## Ta4Ru5Rh (C2/m)
r2SCAN results
bulk modulus: 276 GPa

## α-NaO3V
r2SCAN+U results
bulk modulus: 37 GPa

## Ga3Ni8Sn10Zn3 (P2)
r2SCAN results
bulk modulus: 105 GPa

## S32V17 (R3m)
r2SCAN results
bulk modulus: 44 GPa

## NaZr2N3 (P-3m1)
r2SCAN results
bulk modulus: 140 GPa

## K3Al2H6F3 (P63/m)
r2SCAN+rVV10 results
bulk modulus: 8 GPa

## MoO5Si (P4/n)
r2SCAN+U+rVV10 results
bulk modulus: 51 GPa

## CaLaGe3 (Cmcm)
r2SCAN results
bulk modulus: 61 GPa

## CuRbSe (Pnma)
r2SCAN+rVV10 results
bulk modulus: 19 GPa

## CsCl-type CoSi
r2SCAN results
bulk modulus: 216 GPa
expt.: CoSi (P213): bulk modulus 207 GPa

## In2O5Si (P-1)
r2SCAN+rVV10 results
bulk modulus: 135 GPa

## Hf5Ti2N8 (Cmmm)
r2SCAN results
bulk modulus: 244 GPa